Calculated properties

Crystal; Space group; System; Method; Remark; Result; measured
trigonal CuSb2GaS5; P3m1, No. 156; -; PBE+D3(BJ); -; E_f -0.36 eV per atom; -
hexagonal MoRh9; P-6m2, No. 187; -; PET-MAD-S 1.6 (machine-learned potential); -; V/N 14.0 A^3/atom; -
trigonal In2B4NSb5; P3m1, No. 156; -; DFT-PBEsol; -; E_f 0.51 eV per atom; -
hexagonal W2MoN3; P-6m2, No. 187; uniaxially strained by -3% along [1-100], zero transverse strain; DFT-PBEsol; -; "density of electronic states g(E) within roughly 0.2 eV on either side of the Fermi level 0.520 states/eV per atom; E_strained − E_unstrained 20.34 meV per atom; axial stress under uniaxial loading (tensile positive) -21.99 GPa"; -
wurtzite InP; P63mc; -; DFT-PBEsol; -; V/N 25.3 A^3/atom; InP (F-43m): volume = 25.41 Å³/atom (diffraction)
cubic TiSiO4; F-43m, No. 216; -; PBE0; -; calculated bandgap 6.49 eV; -
orthorhombic BeBrCl; Ima2, No. 46; uniaxially strained by +2% along [001], zero transverse strain; DFT (LDA); doubtful; hole conductivity effective mass (directional harmonic mean) 4.006 m₀; -
trigonal YAlN2; P-3m1, No. 164; -; DFT-PBEsol; -; E_f -1.38 eV per atom; -
orthorhombic Nb2CSi; Pmmn, No. 59; external pressure of 12 GPa; DFT-PBE; -; density of electronic states g(E) within roughly 0.2 eV on either side of the Fermi level 0.569 states/eV per atom; -
rhombohedral ordered Hg0.5Zn0.5Te; R-3m, No. 166; -; DFT-r2SCAN; -; E_f -0.13 eV per atom; -
monoclinic RuO4; C2/c, No. 15; external pressure of 2 GPa; r2SCAN+rVV10; doubtful; hole conductivity effective mass (directional harmonic mean) 1.912 m₀; -
NbS2; -; atomically thin sheet, biaxial in-plane strain ε = +1.5%; DFT-PBE; -; E_vac − EF 6.27 eV; -